DFT results

## La$_2$RhCd$_4$Ge$_2$ [I4/mmm, tetragonal]
MACE-MPA-0 (machine-learned potential) results
mean atomic volume: 24.6 Å^3/atom

## Ne [Im$\bar{3}$m, cubic], at p = 2 GPa
optB86b-vdW results
mean atomic volume: 15.2 Å^3/atom

## SnSiTe$_3$ [P$\bar{3}$1m, trigonal], biaxial ε$_∥$ = -0.75%, (0001) plane
r2SCAN+rVV10 results
mean atomic volume: 31.4 Å^3/atom

## Li$_2$HCl [R$\bar{3}$m, rhombohedral]
PET-OMat-S (machine-learned potential) results
mean atomic volume: 13.2 Å^3/atom

## HgCdSSe [Cm, monoclinic]
SevenNet-l3i5 (machine-learned potential) results
mean atomic volume: 28.5 Å^3/atom

## AsAl$_3$N$_2$P$_2$ [P3m1, trigonal]
PET-OMat-S (machine-learned potential) results
mean atomic volume: 16.1 Å^3/atom

## Pt$_3$S$_3$TeSe$_2$ [Cm, monoclinic], biaxial ε$_∥$ = -1.6%, (001) plane
PBEsol results
mean atomic volume: 19.6 Å^3/atom

## Mg2Zn3S5 [Imm2], +1% uniaxial strain along [010]
MACE-MPA-0 (machine-learned potential) results
mean atomic volume: 21.4 Å^3/atom

## BaZn$_2$Si [P6$_3$/mmc, hexagonal]
PET-OMat-S (machine-learned potential) results
mean atomic volume: 24.2 Å^3/atom

## ZnN6 [C2]
PBEsol results
mean atomic volume: 14.0 Å^3/atom

## V2ReS6 (vanadium rhenium sulfide) [No. 8], -1.5% uniaxial strain along [010]
rVV10 results
mean atomic volume: 17.4 Å^3/atom

## Ba$_3$SrFe$_2$Se$_9$ [P3m1, trigonal], at p = 1.5 GPa
PBEsol results
remark: not the ground state
mean atomic volume: 26.8 Å^3/atom

## C15 ScNi$_2$, uniaxial strain ∥ [001]: +1%
PET-OMAD-S (machine-learned potential) results
mean atomic volume: 13.2 Å^3/atom
measured: unstrained ScNi2 (Fd-3m): volume 13.72 Å³/atom (diffraction)

## monoclinic SrMg3PbN4 [Cm]
r2SCAN results
mean atomic volume: 14.6 Å^3/atom

## LT-TiPtGe, biaxial ε$_∥$ = +1.2%, (110) plane
r2SCAN results
mean atomic volume: 17.8 Å^3/atom

## CoPt$_3$Ni$_3$ [Imm2, orthorhombic]
PBEsol results
mean atomic volume: 12.6 Å^3/atom

## BaAu$_2$ [Cmmm, orthorhombic]
PET-OMat-S (machine-learned potential) results
mean atomic volume: 29.4 Å^3/atom
measured: BaAu2 (P6/mmm): volume 27.44 Å³/atom (diffraction)

## Ge$_8$SiC$_7$ [P3m1, trigonal], at p = 2 GPa
rev-vdW-DF2 results
mean atomic volume: 13.3 Å^3/atom

## TaWO5 [C2/c]
PET-OMAD-S (machine-learned potential) results
remark: doubtful: it relaxed to a cell whose proportions differ from the given one's by over 8%
mean atomic volume: 12.1 Å^3/atom

## NbMoSi [Pnma], at 5 GPa
PBEsol results
mean atomic volume: 14.9 Å^3/atom

## Bi2Ge2O7 [C2/m]
WC results
mean atomic volume: 14.9 Å^3/atom

## GeSb2Te4 [I-4m2]
r2SCAN results
mean atomic volume: 31.8 Å^3/atom

## AgBC$_4$N$_4$ [P$\bar{4}$3m, cubic]
LDA results
mean atomic volume: 17.9 Å^3/atom

## PdCu$_8$ [I4/mmm, tetragonal], uniaxial strain ∥ [001]: -1.2%
PBEsol results
mean atomic volume: 11.7 Å^3/atom

## laitakarite (Bi$_4$Se$_3$)
GFN1-xTB (tight binding) results
remark: doubtful: it relaxed to a cell whose proportions differ from the given one's by over 8%
mean atomic volume: 27.4 Å^3/atom
measured: volume 30.08 Å³/atom (diffraction)

## CuAlSiTe$_4$ [I$\bar{4}$, tetragonal]
HSE06 results
mean atomic volume: 29.7 Å^3/atom

## WZ InAs, biaxial ε$_∥$ = +0.8%, (10$\bar{1}$0) plane
HSE06 results
mean atomic volume: 28.7 Å^3/atom
measured: unstrained InAs (F-43m): volume 27.79 Å³/atom (diffraction)

## Ba3V2O8 [R-3m], +1% biaxial strain in the (0001) plane
PBEsol results
mean atomic volume: 15.7 Å^3/atom
measured: unstrained Ba3V2O8 (R-3m): volume 15.88 Å³/atom (diffraction)

## Ba$_2$AlPbS$_6$ [P4/mmm, tetragonal]
BLYP results
mean atomic volume: 28.3 Å^3/atom

## CuAuLi$_8$ [I4$_1$/a, tetragonal], biaxial ε$_∥$ = +0.5%, (001) plane
HSE12s results
mean atomic volume: 16.6 Å^3/atom

## WFe$_3$Si$_2$ [P4/mmm, tetragonal], at p = 3 GPa
PBEsol results
mean atomic volume: 11.0 Å^3/atom

## Ti$_2$NbN$_3$ [Immm, orthorhombic]
r2SCAN results
mean atomic volume: 9.9 Å^3/atom